| Crystal | Symmetry | System | Functional | Remark | Result | expt. |
|---|---|---|---|---|---|---|
| WRu3 intermetallic | Pmmn | - | DFT (PBEsol) | - | N(E) within ~0.2 eV of EF 0.976 states/eV per atom; Hill shear modulus 182.0 GPa; Young's modulus (Voigt–Reuss–Hill average) 463.2 GPa; total energy with respect to the P63/mmc structure 15.77 meV atom⁻¹; Poisson's ratio (Hill) 0.273; longitudinal wave speed cL in a polycrystal 6.325 km/s | - |
| AlB4As5 | R3m | - | WC | - | calculated E_gap 0.00 eV | - |
| BaPdO3 | P6322 | - | DFT (PBEsol) | - | average volume per atom 16.7 Å3/atom | - |
| NbNi | P4/mmm | - | HSE06 hybrid DFT | without LO-TO splitting | top zone-centre optical mode 236 cm-1 | - |
| europium silicide EuSi2 | P6/mmm | - | r2SCAN meta-GGA | not the ground state | average volume per atom 20.4 Å3/atom | volume = 21.24 Å³/atom (diffraction) |
| NiAs-type ScTe | P63/mmc | - | HSE06 hybrid DFT | without LO-TO splitting | top zone-centre optical mode 214 cm-1 | - |
| Sn4ZrS9Te | P3m1 | - | rVV10 | - | ΔEf -0.67 eV atom⁻¹ | - |
| VRuIrGa | F-43m | at 4.5 GPa | DFT (PBEsol) | - | N(E) within ~0.2 eV of EF 0.977 states/eV per atom; avg. Fermi velocity vF 1.661 10⁵ m/s; spin polarization around the Fermi energy 75.11 %; highest spin moment of any atom 0.899 Bohr magnetons | - |
| sodium palladium selenide Na2Pd3Se4 | Fmmm | - | r2SCAN meta-GGA | - | length of lattice vector a 5.889 Å; b lattice parameter 11.56 Å; lattice parameter c 12.16 Å; ρ_calc 5.469 g cm⁻³; average nearest-neighbor distance 2.622 Å; mean interatomic distance between palladium and its 4 nearest neighbouring atoms 2.468 Å | - |
| AgGaCl3Br | P1 | -2% uniaxial strain parallel to [100] | r2SCAN meta-GGA | - | calculated minimum direct band gap 3.652 eV | - |
| GaAl2BAs4 | P3m1 | - | DFT (PBEsol) | - | incompressibility 79 GPa | - |
| TaRh intermetallic | Cmcm | - | DFT-LDA | - | calculated E_gap 0.00 eV | TaRh (phase not stated): band gap = 0 eV (a metal, no gap) |
| MgK2ZnH5F | I4mm | - | DFT-LDA | doubtful: it includes the strain energy of another functional's geometry | mixing energy relative to MgK2ZnF6 and MgK2ZnH6 in the Fm-3m structure -6.745 meV atom⁻¹ | - |
| TaW2Mo2C5 | P3m1 | - | DFT (PBEsol) | - | average volume per atom 10.4 Å3/atom | - |
| In3P2As | C222 | - | r2SCAN meta-GGA | - | ΔEf -0.38 eV atom⁻¹ | - |
| orthorhombic NiGe | Pnma | - | r2SCAN+rVV10 | - | N(E) within ~0.2 eV of EF 0.297 states/eV per atom | - |